1. beta-calcium nitride: r²SCAN energy of formation -0.94 eV/atom; vs observed: Ca3N2 (Ia-3): formation enthalpy = -108.2 kcal/mol, or -0.9384 eV/atom (298 K)
2. alpha-strontium cyanamide [Pnma]: r²SCAN volume 16.7 Å³/atom; vs observed: SrCN2 (R-3m): volume = 17.12 Å³/atom (293 K, diffraction)
3. trigonal LiMnGeF₇ [P3]: r2SCAN+rVV10 density 3.98 g/cm³, energy above competing phases 33 meV/atom, cohesive energy 4.42 eV/atom
4. wurtzite aluminum antimonide: GGA-PBE net moment 0.00 μB/atom
5. orthorhombic intermetallic Cs₃InSn₄ [Cmc2₁]: r²SCAN energy of formation -0.33 eV/atom
6. CrO [R-3m]: r²SCAN largest atomic moment 2.89 μB, magnetisation 0.00 T, size of the spin polarisation at Fermi level 0.0 %, lead of parallel spins over the best other order -193 meV per magnetic atom
7. Y5Mg3H8 [P4/mmm]: r²SCAN density 3.58 g/cm³, energy above competing phases 14 meV/atom, cohesive energy 3.39 eV/atom, states at Fermi level 0.32 per eV per atom
8. orthorhombic LiOH·H₂O [Cmc2₁]: HSE theoretical band gap 6.76 eV
9. rhombohedral intermetallic TiFe₃Co₈Al₄ [R3̄m]: r²SCAN density 7.14 g/cm³, energy above competing phases 13 meV/atom, cohesive energy 4.86 eV/atom, states at Fermi level 0.25 per eV per atom
10. orthorhombic intermetallic LaMg₂Ni [Cmcm]: GGA-PBE density 4.54 g/cm³, energy above competing phases -27 meV/atom, cohesive energy 3.24 eV/atom, states at Fermi level 0.65 per eV per atom
11. orthorhombic MnFeTe₂ (manganese iron telluride) [Pccm]: r2SCAN+rVV10 largest atomic moment 4.14 μB, magnetisation 0.00 T, lead of parallel spins over the best other order -306.6 meV per magnetic atom
12. tetragonal Sr₄Fe₃CrO₈ (strontium iron chromium oxide) [P4/mmm]: r²SCAN energy of formation -2.31 eV/atom